Calculations on NbSn in P63/mmc with r²SCAN yield a volume per atom of 23.1 Å3/atom. Calculations on Nb4Fe2N in Fd-3m, #227 with r²SCAN yield a volume per atom of 14.2 Å3/atom. With r²SCAN, we obtain for La5AuIn2 in I4/mcm a volume per atom of 32.2 Å3/atom. Calculations on FeB2 (iron diboride) in Pnma, #62 with PBEsol yield a volume per atom of 7.0 Å3/atom. In experiments on FeB2 (P6/mmm), the volume is 8.12 Å³/atom (diffraction). With r²SCAN, we obtain for NdGaO3 in Pnma a volume per atom of 11.6 Å3/atom. Experiment gives it a volume of 11.44 Å³/atom (diffraction). With HSE06, we obtain for YZnPO in P4/nmm, #129 a volume per atom of 16.4 Å3/atom. With r²SCAN, we obtain for VPtB in Cmcm, #63 a volume per atom of 11.2 Å3/atom. Calculations on kesterite Ag2ZnGeS4 in I-4 with r²SCAN yield a volume per atom of 21.5 Å3/atom. With r²SCAN+D4, we obtain for AlSiTe3 in P-31m, #162 a volume per atom of 29.4 Å3/atom. With r²SCAN, we obtain for Ti2CrB2 in P4/mbm, #127 a volume per atom of 10.8 Å3/atom. Calculations on Ba3BiBr2 in Immm, #71 with r²SCAN+rVV10 yield a volume per atom of 39.6 Å3/atom. Calculations on SrPbO2 in C2/c with r²SCAN+rVV10 yield a volume per atom of 17.5 Å3/atom. With r²SCAN, we obtain for DyRhSi in Pnma, #62 a volume per atom of 17.9 Å3/atom. Calculations on TmCo2Ga3 in Cmcm, #63 with r²SCAN yield a volume per atom of 15.2 Å3/atom. With r²SCAN, we obtain for W5Si3N in P63/mcm a volume per atom of 13.2 Å3/atom. Calculations on Cr2C (dichromium carbide) in P-31m, #162 with r²SCAN yield a volume per atom of 10.4 Å3/atom. With r²SCAN, we obtain for CuAl5Se8 in F-43m, #216 a volume per atom of 20.9 Å3/atom. Calculations on Ti2Zn3Al3 in P4mm with r²SCAN yield a volume per atom of 14.9 Å3/atom. With r²SCAN, we obtain for LuFe2 in P6_3/mmc, #194 a volume per atom of 15.8 Å3/atom. Calculations on Bi5Ga2O12 in C2/m with r²SCAN yield a volume per atom of 13.5 Å3/atom. With r²SCAN, we obtain for FeIr in Pmma, #51 (non-spin-polarized) a volume per atom of 12.1 Å3/atom. With r²SCAN+rVV10, we obtain for IrGeAs in Pmn2_1, #31 a volume per atom of 16.9 Å3/atom. With HSE06, we obtain for Hg2GeSiP4 in I-4 a volume per atom of 21.7 Å3/atom. Calculations on Zr4WN4 in I4/m, #87 with r²SCAN yield a volume per atom of 12.7 Å3/atom. With r²SCAN, we obtain for TiAs2 in Pnnm a volume per atom of 17.2 Å3/atom. With r²SCAN+rVV10, we obtain for La2AlTe in Cmcm, #63 a volume per atom of 32.1 Å3/atom. Calculations on Y2MgAg3 in P-3m1 with r²SCAN yield a volume per atom of 22.1 Å3/atom. Calculations on Ag3Al4 in R-3m, #166 with LDA yield a volume per atom of 15.8 Å3/atom. Calculations on LaAuCd in P-62m, #189 with PBEsol yield a volume per atom of 24.3 Å3/atom. Measurements on LaAuCd (P-62m) find a volume of 24.74 Å³/atom (diffraction). Calculations on SrTiN2 in P4/nmm, #129 with r²SCAN yield a volume per atom of 14.5 Å3/atom. With r²SCAN+rVV10, we obtain for DyVO4 in I41/amd a volume per atom of 13.2 Å3/atom. In experiments on DyVO4 (I41/amd), the volume is 13.42 Å³/atom (diffraction). Calculations on NaLa(CO3)2 in Pmc2_1, #26 with HSE06 yield a volume per atom of 12.1 Å3/atom.